Simulation summary

* 2H-Ag: MACE-MPA-0 (machine-learned potential) lowest optical phonon at the zone centre (negative if imaginary) 62.43 cm⁻¹
* tetra-auricupride (AuCu): EAM (force field) lowest optical phonon at the zone centre (negative if imaginary) 138.5 cm⁻¹
* AsInMn3Ti3 [Amm2]: PET-OMat-S (machine-learned potential) lowest optical phonon at the zone centre (negative if imaginary) -29.00 cm⁻¹
* MoSeTe, 2D sheet, +1.5% in-plane biaxial strain: PET-MAD-S 1.6 (machine-learned potential) lowest optical phonon at the zone centre (negative if imaginary) 128.3 cm⁻¹
* AsB3InN3 [Pmm2]: PBE+D3(BJ) lowest optical phonon at the zone centre (negative if imaginary) -134.8 cm⁻¹
* AlGaPSb [Pmm2]: PW91 lowest optical phonon at the zone centre (negative if imaginary) 78.01 cm⁻¹
* Hf2O6PbSn [Amm2]: DFT-r2SCAN lowest optical phonon at the zone centre (negative if imaginary) -117.7 cm⁻¹
* SSe2Sn3 [P-3m1], external pressure of 4.5 GPa: DFT-PBE lowest optical phonon at the zone centre (negative if imaginary) 67.17 cm⁻¹
* Li2MgPb [Fm-3m]: DFT-PBEsol lowest optical phonon at the zone centre (negative if imaginary) 143.3 cm⁻¹
* Sn2ZrS6 [P-3m1]: PBE+D3(BJ) lowest optical phonon at the zone centre (negative if imaginary) 22.39 cm⁻¹, mean electronic relative permittivity 8.632, long-wavelength refractive index (mean over directions) 2.938
* GaSb-I, -2.4% axial strain in the [001] direction: PET-OMAD-S+D3(BJ) (machine-learned potential) lowest optical phonon at the zone centre (negative if imaginary) 225.0 cm⁻¹
* 2H delafossite AlCuO2: PBEsol+D3(BJ) lowest optical phonon at the zone centre (negative if imaginary) 71.91 cm⁻¹, mean electronic relative permittivity 5.798 [expt.: AlCuO2 (R-3m): electronic permittivity 5.1 (single crystal, in the basal plane, fit to refractive-index dispersion from interference fringes)]
* CoNiTe2 [P-3m1], +2% uniaxial strain along [0001], other dimensions held: DFT-PBEsol lowest optical phonon at the zone centre (negative if imaginary) 119.0 cm⁻¹
* Co3Pt2Re3 [P-6m2]: PET-OMat-S (machine-learned potential) lowest optical phonon at the zone centre (negative if imaginary) 78.28 cm⁻¹
* ZrSi4C5 [R3m]: SevenNet-l3i5+D3(BJ) (machine-learned potential) lowest optical phonon at the zone centre (negative if imaginary) 59.53 cm⁻¹
* KInSn [F-43m]: DFT-PBE lowest optical phonon at the zone centre (negative if imaginary) 105.1 cm⁻¹
* Ga3O6Sc [R3]: DFT-r2SCAN lowest optical phonon at the zone centre (negative if imaginary) 165.0 cm⁻¹
* WN2 [Fd-3m]: DFT-PBE lowest optical phonon at the zone centre (negative if imaginary) 78.26 cm⁻¹, birefringence (extraordinary less ordinary index) 0.000
* GeSi7 [P-43m], -2.4% biaxial strain in the (001) plane: Tersoff (force field) lowest optical phonon at the zone centre (negative if imaginary) 194.8 cm⁻¹
* Ga2SSe [R3m]: PBE+D3(BJ) lowest optical phonon at the zone centre (negative if imaginary) 62.93 cm⁻¹
* K2NiO2 [I4/mmm], (001) in-plane biaxial strain of -2.4%: SevenNet-l3i5 (machine-learned potential) lowest optical phonon at the zone centre (negative if imaginary) 97.46 cm⁻¹
* Ni4GeSi3 [P21/m]: SevenNet-0 (machine-learned potential) lowest optical phonon at the zone centre (negative if imaginary) 79.71 cm⁻¹
* GaLi2Rh [F-43m]: SevenNet-l3i5 (machine-learned potential) lowest optical phonon at the zone centre (negative if imaginary) 161.1 cm⁻¹
* BaO6Sb2 [P-31m], (0001) in-plane biaxial strain of +1.2%: DFT-r2SCAN lowest optical phonon at the zone centre (negative if imaginary) 91.19 cm⁻¹
* Ga2PSb [P-4m2], +1% biaxial strain in the (001) plane: DFT-PBEsol lowest optical phonon at the zone centre (negative if imaginary) 65.73 cm⁻¹
* AgCoAl [I4mm], +4.5% biaxial strain in the (001) plane: DFT-PBEsol lowest optical phonon at the zone centre (negative if imaginary) 137.6 cm⁻¹
* Cd5SeTe4 [R3m]: MACE-MPA-0 (machine-learned potential) lowest optical phonon at the zone centre (negative if imaginary) 19.76 cm⁻¹
* NbO8ScSi2 [I-4m2]: MACE-MPA-0 (machine-learned potential) lowest optical phonon at the zone centre (negative if imaginary) 144.7 cm⁻¹
* CdGe2O6Zn [R3]: SevenNet-l3i5 (machine-learned potential) lowest optical phonon at the zone centre (negative if imaginary) 82.88 cm⁻¹
* AlAsInSb [R3m]: PBE+D3(BJ) lowest optical phonon at the zone centre (negative if imaginary) 44.84 cm⁻¹
* In2Ga2Se3Te [P3m1]: PBE+D3(BJ) lowest optical phonon at the zone centre (negative if imaginary) 19.49 cm⁻¹
* Pb3SSeTe [Cm]: PET-OMAD-S (machine-learned potential) lowest optical phonon at the zone centre (negative if imaginary) 20.56 cm⁻¹